DFT results

DFT (LDA) predicts that cubic ZrSiO₄ (space group F4̄3m) (-1.5% biaxial strain in the (110) plane) has a volume per atom of 22.6 A^3/atom. As measured, unstrained ZrSiO4 (I41/amd) has a volume of 10.91 Å³/atom (diffraction).
PET-MAD-S 1.6 (machine-learned potential) predicts that NaNbS2 (space group P63/mmc) (-1.2% biaxial strain in the (10-10) plane) has a volume per atom of 17.6 A^3/atom. When unstrained NaNbS2 (P63/mmc) is measured, the volume is 17.81 Å³/atom (diffraction).
DFT-PBEsol predicts that In2Ga2PAs3 (space group Pm) (-2.4% biaxial strain in the (001) plane) has a volume per atom of 23.8 A^3/atom.
DFT-PBE predicts that trigonal TaNbN₂ (space group P3̄m1) (+1.2% biaxial strain in the (0001) plane) has a volume per atom of 10.9 A^3/atom.
DFT (LDA) predicts that ScBN2 (space group P-6m2) has a volume per atom of 10.3 A^3/atom.
PET-OMat-S (machine-learned potential) gives Au3NiSn4 (space group P2/m) a volume per atom of 22.0 A^3/atom.
DFT (LDA) predicts that B20 RhSi has a volume per atom of 12.6 A^3/atom. When RhSi (P21/c) is measured, the volume is 13.04 Å³/atom (diffraction).
SevenNet-0 (machine-learned potential) gives Pb2TiSnO6 (space group I4/m) (+0.5% biaxial strain in the (110) plane) a volume per atom of 13.3 A^3/atom.
DFT-PBE predicts that tetragonal IrCu₂ (space group I4/mmm) has a volume per atom of 13.0 A^3/atom.
DFT-PBE predicts that tetragonal InSe (space group I4/mcm) has a volume per atom of 29.0 A^3/atom.
DFT-PBEsol gives BiNbTe4 (space group P21/m) a volume per atom of 28.6 A^3/atom.
vdW-DF-cx gives anti-NiAs-type NbN (at 10 GPa) a volume per atom of 10.3 A^3/atom. When NbN (P63/mmc) at ambient pressure is measured, the volume is 10.55 Å³/atom (diffraction).
BLYP gives delta-TiH₂ (space group Fm3̄m) a volume per atom of 7.5 A^3/atom. As measured, it has a volume of 7.42 Å³/atom (diffraction).
DFT-PBE predicts that Sr2PbTiO6 (space group P4mm) has a volume per atom of 15.2 A^3/atom.
SevenNet-0 (machine-learned potential) gives hexagonal Hf₃Al₃C₅ (space group P6₃/mmc) a volume per atom of 12.0 A^3/atom.
MACE-MPA-0 (machine-learned potential) predicts that tetragonal AuGaSeTe (space group P4/mmm) has a volume per atom of 23.6 A^3/atom.
DFT-PBEsol gives monoclinic Ga₂NP (space group Cm) (+1.5% uniaxial strain along [001]) a volume per atom of 15.5 A^3/atom.
DFT (LDA) predicts that trigonal Ga₃Al₃N₄Sb₂ (space group P3m1) has a volume per atom of 14.9 A^3/atom.
DFT-PBE gives rhombohedral Ca₂AlNbS₆ (space group R3) a volume per atom of 23.8 A^3/atom.
DFT-PBE predicts that monoclinic Zn₂SSe (space group P2₁/m) has a volume per atom of 23.3 A^3/atom.
DFT-r2SCAN predicts that monoclinic VW₂MoSi₈ (space group P2/m) (-1% biaxial strain in the (010) plane) has a volume per atom of 13.0 A^3/atom.
DFT-PBEsol predicts that rhombohedral AgBiSe₂ (space group R3̄m) has a volume per atom of 31.7 A^3/atom. When AgBiSe2 (P-3m1) is measured, the volume is 24.80 Å³/atom (diffraction).
Stillinger-Weber (force field) predicts that Hg4SSe3 (space group P3m1) has a volume per atom of 27.3 A^3/atom.
DFT-PBEsol gives B2 AlPd (space group Pm3̄m) (+1.6% uniaxial strain along [110]) a volume per atom of 14.2 A^3/atom.
DFT-PBEsol gives hexagonal LaAg₃Si₂ (space group P6/mmm) a volume per atom of 19.0 A^3/atom.
PET-OMAD-S (machine-learned potential) predicts that tetragonal NaAlTe₂ (space group I4/mcm) (+1.5% uniaxial strain along [100]) has a volume per atom of 28.1 A^3/atom.
DFT-PBEsol gives hexagonal TaSn (space group P6₃/mmc) a volume per atom of 25.9 A^3/atom.
PET-OMAD-S (machine-learned potential) predicts that monoclinic Mg₂SSe (space group Cm) has a volume per atom of 24.3 A^3/atom.
DFT-r2SCAN gives Nb3TaO8 (space group C222) (-1% biaxial strain in the (100) plane) a volume per atom of 11.8 A^3/atom.
DFT-PBE gives cubic LaRu₄P₁₂ (space group Im3̄) a volume per atom of 15.8 A^3/atom.
LAK gives tetragonal MoTi₃NbN₅ (space group I4mm) a volume per atom of 10.2 A^3/atom.
DFT-PBEsol predicts that tetragonal MgLuIn₃Zn₃ (space group P4̄m2) has a volume per atom of 19.6 A^3/atom.